InGa₃GeO₈ (P1), neutral O vacancy (V_O) (site 2 of 8), supercell size: 26 atoms / DFT-LDA / mean outward shift of the defect site's first shell of neighbours: -0.063 Å / largest shift of a host atom: 0.245 Å
GaS (R-3m) / PBE+D4 / calculated band gap: 1.43 eV [measured: GaS (3-layer polytype, R-3m): band gap = 2.55 eV (film, room-temperature photoluminescence)]
HgZnSSe (R3m), (11-20) surface, 8.1 Å film / DFT (PBE) / calculated smallest direct gap: 1.252 eV
GeSb₂Te₄ (GST124), In-for-Ge substitution (In_Ge) in a sheet, substitution level 1/4 / PET-OMat-S (machine-learned potential) / substitution energy: -0.46 eV
InAl₄GaN₆ (Cm) / DFT (PBEsol) / formation energy: -1.04 eV per atom
VSe2 (P-3m1), sheet, 1 layer / r2SCAN+D3(BJ) / cleavage energy: 0.46 J/m²
Cd, (001) film, about 11 Å thick, with Mn for the outermost Cd / optB86b-vdW / work function: 3.79 eV
Ca4P2O (I4/mmm) / PBEsol0 / calculated band gap: 2.68 eV
Hf2SSeTe2 (P3m1) / PBE+D3(BJ) / density of states within about 0.4 eV of the Fermi level: 0.223 states/eV per atom
PtNiAl₃ (P3m1), (11-20) facet, 6.2 Å thick / DFT (PBE) / density of states within about 0.2 eV of the Fermi level: 0.400 states/eV per atom
NaC (sodium carbide) (I4₁/acd), (110) facet, 7.1 Å thick / DFT (PBEsol) / ionization potential: 4.93 eV
B1 lead(II) telluride, (110) facet, 11.5 Å thick / HSE06 hybrid DFT / calculated band gap: 0.52 eV [measured: bulk PbTe (Fm-3m): band gap = 0.3 eV (approximate)]
ScBN₂ (C2/m), (001) facet, 9.8 Å thick / PET-OMat-S (machine-learned potential) / surface energy: 0.46 J/m²
Mg3P2 (P-3m1), (11-20) surface, 8.3 Å film / PBE0@PBE / ionization potential: 5.11 eV
WMoSe₃Te (C2/m), 2D sheet, 1L / r2SCAN meta-GGA / calculated smallest direct gap: 1.432 eV
Mg₃SiO₅ (P4/nmm) / SevenNet-l3i5 (machine-learned potential) / volume: 10.8 Å³ per atom
Zr₂AlRu₃ (P-3m1) / DFT (PBE) / volume: 16.3 Å³ per atom
CoBr2, sheet / r2SCAN meta-GGA / lattice constant a: 3.740 Å / mean distance to the nearest neighbour: 2.587 Å / height between the outermost atoms: 2.852 Å / mean distance from Co to its 6 nearest neighbours: 2.587 Å
CaMnFeP2 (I-4m2), (100) surface, 5.7 Å film / DFT (PBE) (remark: doubtful) / work function: 3.57 eV
TlGaSSe (P3m1), neutral Se vacancy (next to 3 Tl), 32-atom cell / PBE+D3(BJ) / mean outward shift of the defect site's first shell of neighbours: -0.143 Å / largest shift of a host atom: 1.008 Å
zincite (zinc(II) oxide), (10-10) facet, 14.2 Å thick / HSE06@PBE / electron affinity: 4.91 eV [measured: electron affinity = 4.6 eV (single crystal, (10-10) face, sputtered and annealed, extrapolated to time zero after annealing, ARUPS)]
AgTaS₃ (Cmcm), (110) facet, 9.7 Å thick / r2SCAN meta-GGA / ionization potential: 5.59 eV
Bi2Sb2STe2Se3 (Cm) / rVV10 (remark: doubtful: it includes the strain energy of another functional's geometry) / formation energy: -0.27 eV per atom
AlTaO₄ (aluminium tantalate) (C2/m), neutral Al vacancy (V_Al), 36-site supercell, all Δμ = 0 relative to the elemental phases / DFT-LDA (remark: doubtful: it includes the strain energy of another functional's geometry) / formation energy: 14.03 eV